First-principles data

* W₂Ni (Cmmm, orthorhombic): PBEsol formation energy from the elements 0.12 eV per atom
* Cs₈AsPI₂ (C2/m, monoclinic): r2SCAN formation energy from the elements -0.86 eV per atom
* PbGe₄Si (P3m1, trigonal): r2SCAN formation energy from the elements 0.16 eV per atom
* ordered GaP₀.₂₅As₀.₇₅ (I-42m, tetragonal): WC formation energy from the elements -0.34 eV per atom
* Rb₂K₂CdBi₂ (R-3m, rhombohedral): PBEsol formation energy from the elements -0.34 eV per atom
* LaYPtPd (F-43m, cubic): r2SCAN formation energy from the elements -1.01 eV per atom
* In₂BP₂Sb (P3m1, trigonal): PET-OMat-S (machine-learned potential) formation energy from the elements 0.33 eV per atom
* ScAuTe₂ (R3m, rhombohedral): rMS-RPBEl formation energy from the elements -0.79 eV per atom
* AgCu₂Al (P-6m2, hexagonal): RPA@r2SCAN formation energy from the elements -0.04 eV per atom
* Hg3Sb2I2 (P-1): r2SCAN+D3(BJ) formation energy from the elements -0.24 eV per atom
* Mn₂FeNi (Pmm2, orthorhombic): LAK (remark: doubtful: a missing or small moment may come from starting with too little spin, or none) formation energy from the elements 0.94 eV per atom
* V₂Pt₃ (I4/mmm, tetragonal): r2SCAN formation energy from the elements -0.60 eV per atom
* Ni4ZnCuAl2 (Cmmm): r2SCAN formation energy from the elements -0.42 eV per atom
* SrPt₂Al₉ (P6/mmm, hexagonal): MACE-MPA-0 (machine-learned potential) formation energy from the elements -0.49 eV per atom
* Mg₂ZrS₄ (C2/m, monoclinic): LDA formation energy from the elements -1.47 eV per atom
* LaZnGa₃ (I4mm, tetragonal): AM05 formation energy from the elements -0.54 eV per atom
* Al4NAs2Sb (I-4): rev-vdW-DF2 (remark: doubtful: it includes the strain energy of another functional's geometry) formation energy from the elements -0.49 eV per atom
* Ag₃AuSe₂ (R32, rhombohedral): r2SCAN-L (remark: doubtful: it includes the strain energy of another functional's geometry) formation energy from the elements -0.10 eV per atom; vs lab value: Ag3AuSe2 (I4132): formation enthalpy = -77 kJ/mol (at 298 K, by galvanic cell measurements)
* Ti₆CuTe₂ (P-62m, hexagonal): SCAN formation energy from the elements -0.44 eV per atom
* CdZn₂O₃ (P31m, trigonal): LDA (remark: doubtful: it includes the strain energy of another functional's geometry) formation energy from the elements -1.52 eV per atom
* Sc₂Pd₂HgAu (Amm2, orthorhombic): PET-MAD-S 1.6 (machine-learned potential) formation energy from the elements -0.80 eV per atom
* NbW₂Ir₃ (P4/mmm, tetragonal): r2SCAN formation energy from the elements -0.39 eV per atom
* TlPbTeI (R3m): vdW-DF-cx formation energy from the elements -0.56 eV per atom
* LaPt₂Al₂ (I4/mmm, tetragonal): HSE06 (remark: doubtful: it includes the strain energy of another functional's geometry) formation energy from the elements -1.25 eV per atom
* ordered ZrTaSi₀.₇₅Ge₀.₂₅ (Amm2, orthorhombic): r2SCAN formation energy from the elements -0.76 eV per atom
* CaCdZn₂Se₄ (Pmm2, orthorhombic): PET-OMat-S (machine-learned potential) formation energy from the elements -0.92 eV per atom
* LiO₄Cl (I-42m, tetragonal): PBEsol formation energy from the elements -0.67 eV per atom; vs lab value: LiO4Cl (Pnma): formation enthalpy = -380.7 kJ/mol (298 K)
* Cs3RbTe2 (P-4m2): r2SCAN formation energy from the elements -1.23 eV per atom
* Sc2Zn3Ge (R-3m): OFR2 formation energy from the elements -0.43 eV per atom
* LuScCu2O2S2 (P4mm): r2SCAN formation energy from the elements -2.15 eV per atom
* Ti₃Ir (Cmcm, orthorhombic): HSE06 formation energy from the elements -0.65 eV per atom
* BaTeF6 (Fm-3m): WC formation energy from the elements -2.74 eV per atom